Simulation summary

Rb$_{2}$KInBr$_{4}$ (P2/m) | LDA | calculated band-gap energy: 2.9 eV
RuCu2Al (F-43m) | HSE12s | near-Fermi-level density of states (DOS, window half-width ≈ 0.2 eV): 0.228 states/eV per atom | Fermi velocity averaged over the Fermi surface: 7.622 10⁵ m/s | Hill shear modulus: 69.15 GPa | VRH-averaged elastic modulus E: 183.2 GPa | elastic tensor component C$_{11}$: 218.6 GPa | elastic tensor component C$_{12}$: 151.6 GPa
Sr$_{2}$TlInBr$_{2}$Cl$_{4}$ (P1) | vdW-DF-cx (remark: doubtful: it relaxed to a cell whose proportions differ from the given one's by over 8%) | heat of formation: -2.0 eV per atom
2H-aluminium phosphide, under an applied pressure of 3 GPa | PET-MAD-S 1.6 (machine-learned potential) | volume per atom: 20 Å3/atom
BaMnSnSb (Cmcm) | HSE06 | volume per atom: 31 Å3/atom
beta-gallia (C2/m), -2.4% uniaxial deformation along [100] | PBE0 | calculated smallest valence-to-conduction band gap at the same k-point: 4.904 eV; vs expt.: unstrained Ga2O3 (β, C2/m): smallest direct gap 4.9 eV (ARPES)
ordered Mg$_{0.5}$Zn$_{0.5}$O (P4/mmm), -1% uniaxial deformation along [110] | r²SCAN | strain energy E$_{s}$: 0.640 meV/atom | uniaxial tensile stress (negative in compression): -2.146 GPa
AgNi$_{7}$ (P4/mmm) | PBEsol | frequency of the lowest Γ-point optical mode (negative values denote imaginary frequencies): 77.37 1/cm
Mg3N2 (P63/mmc), -2.25% biaxial strain in the (0001) plane | HSE12 (remark: without LO-TO splitting) | highest-frequency Γ mode without LO–TO splitting: 715 1/cm
zinc aluminum sulfide (R$\bar{3}$m) | MACE-MPA-0+D3(BJ) (machine-learned potential) | volume per atom: 20 Å3/atom; vs expt.: ZnAl2S4 (Fd-3m): volume 17.88 Å³/atom (diffraction)
B2 CoGa (Pm-3m), -1% uniaxial strain along [001] | HSE06 (remark: without LO-TO splitting) | highest-frequency Γ mode without LO–TO splitting: 243 1/cm
Ir$_{2}$Zn$_{3}$ (P$\bar{3}$m1) | HSE06 | Hill shear modulus: 58.24 GPa | VRH-averaged elastic modulus E: 154.9 GPa | elastic tensor component C$_{11}$: 235.7 GPa | elastic tensor component C$_{12}$: 116.8 GPa | elastic tensor component C$_{13}$: 81.21 GPa | elastic tensor component C$_{33}$: 344.2 GPa
BeCuAgGeS$_{4}$ (I$\bar{4}$) | PBEsol | volume per atom: 18 Å3/atom
Ba$_{4}$PN (P2/m) | MACE-MPA-0 (machine-learned potential) | frequency of the lowest Γ-point optical mode (negative values denote imaginary frequencies): 24.26 1/cm
ZrSn2S4Se2 (P3m1), at 1 GPa | B1WC | calculated smallest valence-to-conduction band gap at the same k-point: 2.044 eV
FePdCu$_{2}$ (P4mm), -1% uniaxial deformation along [100] | EAM (force field) (remark: without LO-TO splitting) | highest-frequency Γ mode without LO–TO splitting: 262 1/cm
YRhPdZn (F$\bar{4}$3m) | r²SCAN | near-Fermi-level density of states (DOS, window half-width ≈ 0.2 eV): 0.505 states/eV per atom | Fermi velocity averaged over the Fermi surface: 4.413 10⁵ m/s
ordered LiTlS$_{0.5}$Te$_{1.5}$ (C2), +1% (001) biaxial strain | evGW@r²SCAN | calculated band-gap energy: 1.6 eV
La$_{2}$InSi$_{2}$ (Immm) | PBEsol | heat of formation: -0.7 eV per atom
Zr$_{2}$Se (P6$_{3}$/mmc), +1.5% (11$\bar{2}$0) biaxial strain | GFN1-xTB (tight binding) (remark: doubtful: it relaxed to a cell whose proportions differ from the given one's by over 8%) | near-Fermi-level density of states (DOS, window half-width ≈ 0.2 eV): 4.251 states/eV per atom | strain energy E$_{s}$: 4.766 meV/atom | ⟨σ$_{∥}$⟩ (tension positive): 1.098 GPa
Na$_{2}$SnZrS$_{4}$ (P2/m) | SevenNet-l3i5 (machine-learned potential) | highest Γ-point phonon frequency of the simulation cell: 273.9 1/cm
InSbCl$_{6}$ (P312) | mBJ | hole conductivity effective mass (directional harmonic mean): 2.422 m₀
GaB$_{3}$As$_{3}$Bi (P3m1) | HSE06 | elastic tensor component C$_{13}$: 29.92 GPa | elastic tensor component C$_{33}$: 274.3 GPa | elastic tensor component C$_{44}$: 68.26 GPa | ν (Hill average): 0.179 | speed of sound (longitudinal, polycrystalline): 5.764 km/s | polycrystalline shear wave velocity: 3.606 km/s
TiSi3O8 (P-4) | HSE06 | calculated band-gap energy: 6.4 eV
Ni$_{5}$Ag (P4/mmm) | OFR2 | heat of formation: 0.1 eV per atom
LuHAt2 (P63/mmc) | rev-vdW-DF2 | heat of formation: -1.1 eV per atom
Cs2CuAuCl6 (I4/mmm) | HSE06 (remark: doubtful: two programs disagree under PBEsol) | calculated smallest valence-to-conduction band gap at the same k-point: 1.479 eV
CdMnP (P4/nmm) | r²SCAN | volume per atom: 17 Å3/atom
ordered LiBeAs$_{0.25}$P$_{0.75}$ (Imm2) | HSE06 | density: 2.244 g cm⁻³ | avg. NN distance r$_{NN}$: 2.325 angstrom | length of lattice vector a: 3.649 angstrom | cell length b: 14.87 angstrom | c lattice constant: 6.320 angstrom | ⟨d⟩ from the Li site to its 12 NNs: 2.809 angstrom
HgSnBiP (I2$_{1}$2$_{1}$2$_{1}$) | PET-OMat-S (machine-learned potential) | bulk modulus B$_{0}$: 39 GPa
CdMnTe$_{2}$ (Pmm2) | PBEsol+SOC (remark: not the ground state) | net magnetization: 1.2 μ_B/atom
ordered RhCd$_{0.5}$Hg$_{1.5}$ (Cmmm), uniaxial strain ∥ [010]: +3%, transverse dimensions constant | PET-OMat-S (machine-learned potential) | strain energy E$_{s}$: 6.066 meV/atom | uniaxial tensile stress (negative in compression): 3.305 GPa